Simulation summary

Ir6TaGeSi in P-6 | PW91 | average volume per atom 14.9 A^3/atom
1T-CrTe2 in P-3m1 | DFT (LDA) | average volume per atom 23.1 A^3/atom
CdIn2SiO6 in P-6m2 | DFT (PBEsol) | average volume per atom 12.7 A^3/atom
α-silver aluminium oxide | DFT (PBE) | average volume per atom 11.4 A^3/atom; vs experiment: AgAlO2 (P63/mmc): volume = 11.09 Å³/atom (diffraction)
rhombohedral AuSbSSe in R3m, at 1 GPa | DFT (PBEsol) | average volume per atom 27.3 A^3/atom
rhombohedral Li8WO6 in R-3, -3% biaxial strain in the (0001) plane | MACE-MPA-0 (machine-learned potential) | average volume per atom 8.8 A^3/atom
ZrTi3Se5Te3 in P3m1 | rev-vdW-DF2 | average volume per atom 24.2 A^3/atom
zinc blende iron mononitride, at 6 GPa | DFT (r2SCAN) (remark: doubtful) | average volume per atom 9.1 A^3/atom; vs experiment: FeN (F-43m) at ambient pressure: volume = 9.99 Å³/atom (diffraction)
trigonal HfSSe in P3m1 | DFT (LDA) | average volume per atom 22.2 A^3/atom
tetragonal Mg2HfSnO6 in P4/mmm | DFT (PBEsol) | average volume per atom 12.9 A^3/atom
Hf5C2N3 in R-3m, -1.2% biaxial strain in the (0001) plane | MACE-MPA-0 (machine-learned potential) | average volume per atom 11.7 A^3/atom
Na3SbS4 in I-43m, -1% uniaxial strain along [111] | MACE-MPA-0+D3(BJ) (machine-learned potential) | average volume per atom 22.2 A^3/atom; vs experiment: unstrained Na3SbS4 (P-421c): volume = 23.39 Å³/atom (diffraction)
hexagonal Mg14AgSb in P-6m2, -2% uniaxial strain along [0001] | DFT (PBEsol) | average volume per atom 21.5 A^3/atom
HfTi2VO8 in P2, +1.6% biaxial strain in the (010) plane | DFT (PBEsol) | average volume per atom 10.7 A^3/atom
NaCl-type gallium(III) antimonide | DFT (PBE) | average volume per atom 24.3 A^3/atom
orthorhombic InGa4As5 in Imm2, -1% biaxial strain in the (001) plane | AM05 | average volume per atom 24.1 A^3/atom
rhombohedral graphite (carbon) in R-3m, -2% biaxial strain in the (0001) plane | r2SCAN+rVV10 | average volume per atom 8.4 A^3/atom; vs experiment: unstrained C (R-3m): volume = 8.74 Å³/atom (diffraction)
orthorhombic BAl3Sb4 in Pmm2 | DFT (PBEsol) | average volume per atom 25.2 A^3/atom
CoRhAl2 in P4/mmm, at 12 GPa | PET-OMat-S (machine-learned potential) | average volume per atom 11.9 A^3/atom
L12 Au3Ni in Pm-3m, at 2 GPa | DFT (PBEsol) | average volume per atom 15.5 A^3/atom
trigonal InAlN2 in P3m1, -1.5% uniaxial strain along [0001] | DFT (r2SCAN) | average volume per atom 12.8 A^3/atom
cubic zinc monoselenide | PBEsol+D3 | average volume per atom 21.7 A^3/atom; vs experiment: volume = 22.55 Å³/atom (diffraction)
monoclinic MgCd2SeTe2 in Cm, +3% uniaxial strain along [010] | r2SCAN+D4 | average volume per atom 32.3 A^3/atom
orthorhombic Pb3Cl5Br in Cmc21, at 4.5 GPa | DFT (PBEsol) | average volume per atom 24.4 A^3/atom
KAgTe in P4/nmm | DFT (PBE) | average volume per atom 31.5 A^3/atom
monoclinic MgZnO2 in Cm | DFT (PBEsol) | average volume per atom 11.9 A^3/atom
hexagonal VN (vanadium(III) nitride) in P63/mmc, -3% biaxial strain in the (0001) plane | PET-OMat-S (machine-learned potential) | average volume per atom 8.3 A^3/atom; vs experiment: unstrained VN (Fm-3m): volume = 8.77 Å³/atom (diffraction)
Cd2HgZnS4 in P3m1, P3m1 order with 20% unlike pairs | PET-OMat-S (machine-learned potential) | average volume per atom 24.8 A^3/atom
CdZnSn2O6 in R3 | revPBE | average volume per atom 13.1 A^3/atom
ZrNb3Si4 in Pmm2 | PET-OMat-S (machine-learned potential) | average volume per atom 16.7 A^3/atom
orthorhombic NbTiSiGe in Pmmm, at 2.5 GPa | optB88-vdW | average volume per atom 16.0 A^3/atom
orthorhombic CdMgSSe in Pmm2 | DFT (r2SCAN) | average volume per atom 25.7 A^3/atom